{"compound": "zinc-blende GaAs", "space_group": "F-43m", "system": "Ru substituting for Ga, 1 in 16", "method": "PBEsol", "theoretical widest gap near the Fermi level [eV]": 0.363, "theoretical gap between filled and empty levels [eV]": 0.000, "experiment": "undoped GaAs (cubic, F-43m): band gap 1.42 eV (direct)"}
{"compound": "Nb5Se4", "space_group": "I4/m", "system": "Au substituting for Nb (12-fold site), 1 in 15", "method": "PBEsol", "substitution energy [eV]": 0.81}
{"compound": "Zn5SeTe4(100) surface", "space_group": "I-4m2, No. 119", "system": "6.4 Å thin film", "method": "HSE06", "theoretical smallest direct gap [eV]": 2.386}
{"compound": "PbSnO3", "space_group": "C2/m, No. 12", "method": "HSE06", "theoretical smallest direct gap [eV]": 3.197, "experiment": "PbSnO3 (Fd-3m): band gap 2.8 eV (powder, UV-vis diffuse reflectance)"}